Computed values

With GGA-PBEsol, we obtain for KCrVO6 (P-1) a volume per atom of 14.3 Å^3/atom.
Calculations on LiCuS (P-43m) with HSE yield a formation energy per atom of -0.87 eV per atom.
Calculations on GdPd7B2 (C222) with r²SCAN (remark: the magnetic order is undecided) yield a maximum local magnetic moment of 7.01 μ_B, a μ0M of 0.00 T, a magnitude of the spin polarisation of the Fermi-level density of states of 0.0 % and an energy change from FM to the most stable non-FM ordering of -1 meV per magnetic atom.
Calculations on SrAlPO (P63mc) with HSE yield a calculated Eg^dir of 3.87 eV.
Calculations on TiFe2Zn (Fm-3m) with r²SCAN yield a magnetic moment per atom of 0.96 μB per atom.
With DD-r²SCANH with spin-orbit coupling, we obtain for rhombohedral InSe an offset of the lowest direct gap above the band gap computed with DD-r²SCANH of 0.00 eV.
With r²SCAN, we obtain for GdPaO4 (I41/amd) a crystal density of 9.52 g/cc and an energy of cohesion of 7.59 eV per atom.
Calculations on Rb3NiO3 (Imm2) with r²SCAN yield a crystal density of 3.70 g/cc, a decomposition energy (negative if stable) of 46 meV/atom and an energy of cohesion of 3.45 eV per atom.
With GGA-PBE, we obtain for GdIr2Sn (Fm-3m) a formation energy per atom of -0.39 eV per atom.
With GGA-PBE, we obtain for Ba2MnCu3Sb4 (P-4m2) a formation energy per atom of -0.41 eV per atom.
With GGA-PBE, we obtain for K2PtAs2 (Cmcm) a volume per atom of 31.3 Å^3/atom.
Calculations on Ca2PI (R-3m) with r²SCAN yield a calculated Eg^dir of 2.26 eV.
With r²SCAN+rVV10, we obtain for CsFe2Te3 (Cmcm) a crystal density of 5.31 g/cc, a decomposition energy (negative if stable) of -37 meV/atom and an energy of cohesion of 3.54 eV per atom.
Calculations on LaPrFe2O6 (Pmc21) with r²SCAN+U yield a rigidity modulus of 85 GPa and a Young's modulus of elasticity of 219 GPa.
Calculations on LiMnVO4 (I212121) with r²SCAN+U yield a crystal density of 3.38 g/cc and a decomposition energy (negative if stable) of 34 meV/atom.
Calculations on Tl2MnGeTe4 (I-42m) with GGA-PBE yield a magnetic moment per atom of 0.00 μB per atom.
Calculations on KTi2VO6 (Cmcm) with r²SCAN+rVV10 yield a magnetic moment per atom of 0.00 μB per atom.
With HSE, we obtain for NaIn5Se5S3 (R3m) a HSE06 band gap of 0.85 eV.
Calculations on Ca3PbSe4 (Pm-3m) with HSE yield a calculated Eg of 1.43 eV.
With r²SCAN+U, we obtain for CrTcO4 (I41md) a crystal density of 5.71 g/cc, a decomposition energy (negative if stable) of -29 meV/atom and a N(EF) of 0.15 per eV per atom.
In experiments on BaSF (C2/m), the band gap is 2.7 eV (optical reflectance). With HSE, we obtain for BaSF (C2/m) a calculated Eg of 3.65 eV.
With r²SCAN+D4, we obtain for BOF (Pna21) a magnetic moment per atom of 0.00 μB per atom.
Calculations on CuVF7 (Cmcm) with r²SCAN+U yield a formation energy per atom of -2.43 eV per atom.
With HSE, we obtain for MgZnS2 (P-4m2) a calculated Eg^dir of 3.76 eV, a crystal density of 2.99 g/cc and a decomposition energy (negative if stable) of 22 meV/atom.
With DD-r²SCANH with spin-orbit coupling, we obtain for CsAlSeI2 (Immm) an offset of the lowest direct gap above the band gap computed with DD-r²SCANH of 0.00 eV.
Calculations on LaRhIn5 (P4/mmm) with r²SCAN yield a magnetic moment per atom of 0.00 μB per atom.
With GGA-PBEsol, we obtain for PdOs2O6 (P42/mnm) a crystal density of 9.99 g/cc and a N(EF) of 0.45 per eV per atom.
With r²SCAN+U, we obtain for Na5Ni2F12 (C2) a calculated Eg^dir of 1.04 eV.
Calculations on Ba2Cu(PO4)2 (C2/m) with r²SCAN yield a formation energy per atom of -2.68 eV per atom.
With GGA-PBE, we obtain for Ba2NiTeO6 (R-3m) a crystal density of 6.43 g/cc, a decomposition energy (negative if stable) of 20 meV/atom and an energy of cohesion of 4.76 eV per atom.
With r²SCAN, we obtain for CoRh9 (C2/m) a maximum local magnetic moment of 2.20 μ_B, a μ0M of 0.00 T, a magnitude of the spin polarisation of the Fermi-level density of states of 0.0 % and an energy change from FM to the most stable non-FM ordering of -27 meV per magnetic atom.
Calculations on RbTl4Cl5 (R-3m) with r²SCAN+rVV10 yield a volume per atom of 27.7 Å^3/atom.